Calculated properties

Ir₃Al (I4/mcm, no. 140), P = 15 GPa | MS-PBEl | cell volume per atom: 13.3 Å³/atom
Ba₂CaAu (Pmmn, no. 59), biaxial ε_∥ = -2.4%, (100) plane | PET-OMAD-S (machine-learned potential) | cell volume per atom: 41.1 Å³/atom
Nb₃Ru₃Ga₂ (R3m, no. 160) | PET-MAD-S 1.6 (machine-learned potential) | cell volume per atom: 15.4 Å³/atom
Re3Si2Te6 (P-31c) | PET-OMat-S (machine-learned potential) | cell volume per atom: 23.7 Å³/atom
In₃S₄ (Fd3̄m, no. 227), -0.5% uniaxial deformation along [001] | DFT (PBEsol) | cell volume per atom: 23.6 Å³/atom [experiment: unstrained In3S4 (Fd-3m): volume = 22.02 Å³/atom (diffraction)]
YPtAu₄ (F4̄3m, no. 216) | WC | cell volume per atom: 18.6 Å³/atom
S (sulphur) (Pm3̄m, no. 221), P = 1.5 GPa | DFT (PBEsol) | cell volume per atom: 16.2 Å³/atom [experiment: S (Fddd) at ambient pressure: volume = 25.78 Å³/atom (diffraction)]
Fr₃RbCu₄ (Pmmm, no. 47) | PET-MAD-S 1.6 (machine-learned potential) | cell volume per atom: 40.2 Å³/atom
Al4S4SeTe (C2/m) | DFT (LDA) | cell volume per atom: 23.7 Å³/atom
Mg₂Hg₂S₃Te (R3m, no. 160) | PET-MAD-S 1.6 (machine-learned potential) | cell volume per atom: 26.9 Å³/atom
Mn₂PtNiN (P4/mmm, no. 123), P = 10 GPa | DFT (PBEsol) | cell volume per atom: 10.6 Å³/atom
SbPOCl₈ (Pnma, no. 62), P = 1 GPa | r2SCAN+D3(BJ) | cell volume per atom: 24.4 Å³/atom [experiment: SbPOCl8 (Pnma) at ambient pressure: volume = 26.86 Å³/atom (diffraction)]
In3Ag2Co2Sb3 (P3m1), -1.2% uniaxial strain along [1-100] | PET-OMat-S (machine-learned potential) | cell volume per atom: 21.9 Å³/atom
V2GaS4 (I41/amd), -1% uniaxial strain along [110] | PET-OMat-S (machine-learned potential) | cell volume per atom: 18.5 Å³/atom
ordered In₀.₅Ga₀.₅Se (P4/mmm, no. 123) | optPBE-vdW | cell volume per atom: 24.4 Å³/atom
PbGe₈C (R3m, no. 160) | DFT (r2SCAN) | cell volume per atom: 22.3 Å³/atom